First-principles data

When CsPbCl3 (Pm-3m) is measured, the volume is 35.22 Å³/atom (diffraction).
Q: What does r²SCAN+rVV10 give for CsPbCl3 (P21/m)?
A: The V/N is 34.4 Å^3/atom.

Task: estimate the r²SCAN result for Li2TiN2 (Pmma).
Answer: V/N 10.6 Å^3/atom

As measured, Ta5Si3 (I4/mcm) has a volume of 15.76 Å³/atom (diffraction).
Task: estimate the GGA-PBE result for alpha-Ta5Si3.
Answer: V/N 16.0 Å^3/atom

Q: What does r²SCAN+rVV10 give for RbPbBrCl2 (P4/mbm, No. 127)?
A: The V/N is 34.5 Å^3/atom.

Task: estimate the r²SCAN+rVV10 result for RbCoBr3 (P63/mmc).
Answer: V/N 28.1 Å^3/atom

In the lab, MnAs (Pnma) shows a volume of 16.73 Å³/atom (diffraction).
Q: What does GGA-PBE give for MnAs (Pnma)?
A: The V/N is 14.3 Å^3/atom.

Task: estimate the r²SCAN result for NaHF(BF4) (Cc, No. 9).
Answer: V/N 11.8 Å^3/atom

Q: What does GGA-PBE give for LiGdSi (P-62m, No. 189)?
A: The V/N is 20.6 Å^3/atom.

Q: What does r²SCAN give for Pb2GaTaO6 (Fm-3m, No. 225) (spin-unpolarized)?
A: The V/N is 12.5 Å^3/atom.

In the lab, ThNiSn (F-43m) shows a volume of 23.35 Å³/atom (diffraction).
Q: What does r²SCAN give for half-Heusler ThNiSn?
A: The V/N is 23.5 Å^3/atom.

Task: estimate the r²SCAN+rVV10 result for LiC6Br (P-6m2, No. 187).
Answer: V/N 13.8 Å^3/atom

In the lab, NdMg (Pm-3m) shows a volume of 28.76 Å³/atom (diffraction).
Task: estimate the r²SCAN result for CsCl-type NdMg.
Answer: V/N 29.5 Å^3/atom

Q: What does r²SCAN+rVV10 give for CoGe3Se8 (P-3m1, No. 164)?
A: The V/N is 20.9 Å^3/atom.

In the lab, ZnMn2O4 (I41/amd) shows a volume of 10.80 Å³/atom (diffraction).
Task: estimate the r²SCAN+rVV10 result for ZnMn2O4 (I41/amd).
Answer: V/N 10.6 Å^3/atom

Experiment gives BiNbO4 (P-1) a volume of 13.55 Å³/atom (diffraction).
Task: estimate the r²SCAN+rVV10 result for BiNbO4 (I41/amd, No. 141).
Answer: V/N 15.5 Å^3/atom

Task: estimate the r²SCAN result for Ni3Sn10As10 (P3m1, No. 156).
Answer: V/N 21.9 Å^3/atom